Calculated properties

| crystal | space group | system | measured | theory | formation energy [eV atom⁻¹] |
|---|---|---|---|---|---|
| LaOs<sub>2</sub>Be<sub>2</sub>C | P4/mmm, no. 123 | - | - | r2SCAN | -0.20 |
| Pt2Te3 | P21/m | - | - | optB86b-vdW | -0.24 |
| Cs<sub>2</sub>Zn<sub>3</sub>S<sub>4</sub> | C222, no. 21 | - | - | r2SCAN | -1.14 |
| Gd2Ru6BC | Fm-3m | - | - | r2SCAN | -0.22 |
| PbMnO<sub>3</sub> | Pnma, no. 62 | - | - | r²SCAN+U | -1.57 |
| K2BaSnSe4 | Fddd | - | - | PBE | -1.17 |
| HgO | P6<sub>3</sub>/mcm, no. 193 | - | HgO (montroydite, Pnma): formation enthalpy -21.71 kcal/mol (red form) | r²SCAN+rVV10 | -0.27 |
| RhSbO<sub>4</sub> | I4<sub>1</sub>md, no. 109 | - | - | r²SCAN+rVV10 | -1.36 |
| Ac<sub>4</sub>BiO<sub>4</sub>Br | Cmmm, no. 65 | - | - | r²SCANh | -3.17 |
| KCr<sub>2</sub>F<sub>6</sub> | P2<sub>1</sub>/c, no. 14 | - | - | HSE06 | -2.98 |
| Ti<sub>2</sub>Hg<sub>4</sub>O | P-3m1, no. 164 | - | - | r2SCAN | -0.74 |
| strontium cadmium oxide SrCdO2 | Pmmm | - | - | HSE06 | -1.88 |
| MnO | I-43d, no. 220 | - | MnO (Fm-3m): formation enthalpy -384.8 kJ/mol (298 K, Kubaschewski thermochemical tables) | r²SCAN+U | -1.86 |
| K<sub>2</sub>Ba<sub>2</sub>OTe<sub>2</sub> | I4/mmm, no. 139 | - | - | r²SCAN+rVV10 | -1.88 |
| KMgCrF<sub>6</sub> | R3m, no. 160 | - | - | r²SCAN+U | -3.33 |
| KCdBi | P4/nmm, no. 129 | - | - | PBE | -0.34 |
| BaSr<sub>2</sub>WO<sub>6</sub> | F-43m, no. 216 | - | - | r2SCAN | -2.91 |
| Gd<sub>2</sub>ZnGeO<sub>6</sub> | P2<sub>1</sub>/c, no. 14 | - | - | r2SCAN | -2.79 |
| LiAlGeO<sub>4</sub> | Imma, no. 74 | - | - | r2SCAN | -2.50 |
| Tl<sub>3</sub>NbTe<sub>4</sub> | I-43m, no. 217 | - | - | r2SCAN | -0.42 |
| PbZrS2 | P63/mmc | no spin | - | r2SCAN | -1.27 |
| LuIr<sub>5</sub> | F-43m, no. 216 | - | - | PBE | -0.04 |
| ZrTaOs2Ir2 | P4/mmm | - | - | r2SCAN | -0.37 |
| Mg<sub>2</sub>NiMn<sub>3</sub>O<sub>8</sub> | Cm, no. 8 | - | - | r2SCAN | -2.21 |